First-principles data

Al₃As₂Sb (Pm) / r2SCAN0 / calculated smallest direct gap: 2.575 eV
SnO₂ (P6₂22) / PBE0@PBE / calculated smallest direct gap: 4.271 eV; vs experiment: SnO2 (rutile, P42/mnm): band gap = 3.7 eV
Ba2CaSn3O9 (Cmmm) / r2SCAN / calculated smallest direct gap: 2.168 eV
TaNbO₅ (Pmc2₁) / PBE / calculated smallest direct gap: 2.698 eV
β-GaAlO₃, applied [010]–[001] shear of +5.4% / PBE / calculated smallest direct gap: 3.469 eV; vs experiment: GaAlO3 (alloy, R-3c): band gap = 6.45 eV (film, XPS energy-loss onset)
Cs₂PdI₂F₄ (C2/m), under biaxial strain of +2.4% in the (010) plane / HSE06@PBE / calculated smallest direct gap: 1.538 eV
GeSiO₄ (C2), at 6 GPa / HSE06@PBE / calculated smallest direct gap: 6.224 eV
HfZrSi2O8 (I-4m2) / HSE06@PBE / calculated smallest direct gap: 7.204 eV
Nb₂O₅ (Pbam), uniaxial [010] strain of +0.5% / HSE06 / calculated smallest direct gap: 4.052 eV; vs experiment: unstrained Nb2O5 (orthorhombic, Pbam): band gap = 3.5 eV
GaAlSb₂ (Pmc2₁) / PBEsol / calculated smallest direct gap: 0.452 eV
LaAs3O9 (C2221) / PBE0@PBE / calculated smallest direct gap: 5.725 eV
SrCaZr₂O₆ (P4/mmm) / PBEsol / calculated smallest direct gap: 3.559 eV
W₂Mo₂S₇Se (P3m1) / HSE06@PBE / calculated smallest direct gap: 2.029 eV
InAlSb2 (P3m1), +3.6% shear strain between [11-20] and [0001] / GW (G0W0 from LDA) / calculated smallest direct gap: 0.795 eV
HgZnSe₂ (R3m) / SCAN (remark: doubtful: the gap is so narrow that the bands may be crossed or inverted) / calculated smallest direct gap: 0.086 eV
Ba₃PbF₈ (Pm3̄m) / PBE / calculated smallest direct gap: 5.780 eV
pyrite-type CdSe₂, under biaxial strain of +1% in the (001) plane / PBEsol / calculated smallest direct gap: 0.702 eV
TiSi₂GeO₈ (P1̄), at 12 GPa / PBE0 / calculated smallest direct gap: 4.329 eV
HgBr₂ (P4₂/nmc), under biaxial strain of -2% in the (001) plane / GW (G0W0 from PBE) / calculated smallest direct gap: 2.444 eV; vs experiment: unstrained HgBr2 (Cmc21): band gap = 3.6 eV
SiSe₂ (Ibam) / GW (G0W0 from PBE) / calculated smallest direct gap: 3.137 eV
Sn3Ge5S4Se4, sheet, +2% biaxial strain in its plane / LDA / calculated smallest direct gap: 0.928 eV
GaAl₅P₆ (Cm), uniaxial [010] strain of -2.4% / HSE06@PBE / calculated smallest direct gap: 2.362 eV
SrMgI₄ (R3̄m) / HSE06@PBE / calculated smallest direct gap: 3.030 eV
AlSb (F-43m) / WC / calculated smallest direct gap: 1.233 eV; vs experiment: smallest direct gap = 2.3 eV